{"formula": "HfTi₄S₃Se₇", "sg": "P3m1, #156", "xc": "r²SCAN+D3(BJ)", "atomic volume [A^3/atom]": 21.7}
{"formula": "FePd7", "sg": "Fm-3m", "xc": "MACE-MPA-0 (machine-learned potential)", "atomic volume [A^3/atom]": 15.2}
{"formula": "HgZnSe₂", "sg": "R3m, #160", "xc": "MACE-MPA-0 (machine-learned potential)", "atomic volume [A^3/atom]": 27.2}
{"formula": "Hf₂GaC", "sg": "R3̄m, #166", "xc": "r2SCAN meta-GGA", "atomic volume [A^3/atom]": 16.1}
{"formula": "Pd2PtAg", "sg": "P4/mmm", "xc": "GGA-PBEsol", "atomic volume [A^3/atom]": 15.1}
{"formula": "Sr₄ZnCdBi₄", "sg": "Cm, #8", "case": "under biaxial strain of +1.2% in the (001) plane", "xc": "GGA-PBEsol", "atomic volume [A^3/atom]": 33.6}
{"formula": "ZrAl", "sg": "P4/mmm, #123", "xc": "r²SCAN+D3(BJ)", "atomic volume [A^3/atom]": 18.9}
{"formula": "SnGe₃", "sg": "P4̄m2, #115", "xc": "DFT-LDA", "atomic volume [A^3/atom]": 25.4}
{"formula": "TaIr", "sg": "P4/mmm", "xc": "DFT-LDA", "atomic volume [A^3/atom]": 15.3, "lab value": "TaIr (Pmma): volume = 15.47 Å³/atom (diffraction)"}
{"formula": "SrAl₂S₄", "sg": "I422, #97", "xc": "optB88-vdW", "atomic volume [A^3/atom]": 23.5}
{"formula": "Hf₂N", "sg": "Pnnm, #58", "xc": "r2SCAN meta-GGA", "atomic volume [A^3/atom]": 15.3}
{"formula": "Ta4CP", "sg": "C2/m", "xc": "HISS", "atomic volume [A^3/atom]": 15.3}
{"formula": "AgAu2TeSe3Br", "sg": "Cm", "xc": "HSE06 hybrid DFT", "remark": "doubtful: it relaxed to a cell whose proportions differ from the given one's by over 8%", "atomic volume [A^3/atom]": 29.8}
{"formula": "Na₂H₂ClF₃", "sg": "Pm, #6", "xc": "GGA-PBEsol", "atomic volume [A^3/atom]": 14.5}
{"formula": "Al3P2As", "sg": "Imm2", "xc": "GFN1-xTB (tight binding)", "atomic volume [A^3/atom]": 21.4}
{"formula": "Mo₂NiGa", "sg": "F4̄3m, #216", "xc": "DFT-LDA", "atomic volume [A^3/atom]": 13.6}
{"formula": "CuAgAl₂C₂O₂Cl₈", "sg": "P1, #1", "case": "-0.75% axial strain in the [010] direction", "xc": "PET-OMat-S+D3(BJ) (machine-learned potential)", "atomic volume [A^3/atom]": 23.7}
{"formula": "Sc₄Se₃STe₂", "sg": "C2, #5", "case": "under biaxial strain of +2% in the (010) plane", "xc": "r2SCAN meta-GGA", "atomic volume [A^3/atom]": 27.2}
{"formula": "Sn3Si2", "sg": "Imm2", "xc": "r2SCAN meta-GGA", "atomic volume [A^3/atom]": 28.6}
{"formula": "CdAs₂", "sg": "I4₁22, #98", "xc": "GGA-PBEsol", "atomic volume [A^3/atom]": 24.7}
{"formula": "Ru5Al", "sg": "P-62m", "xc": "GGA-PBEsol", "atomic volume [A^3/atom]": 13.4}
{"formula": "RbO₃", "sg": "P2₁, #4", "xc": "HSE12", "remark": "doubtful: it relaxed to a cell whose proportions differ from the given one's by over 8%", "atomic volume [A^3/atom]": 17.8}
{"formula": "TiPtPd2", "sg": "P4/mmm", "xc": "GGA-PBEsol", "atomic volume [A^3/atom]": 14.6}
{"formula": "CrIr₂", "sg": "C2/m, #12", "xc": "r2SCAN meta-GGA", "atomic volume [A^3/atom]": 13.7}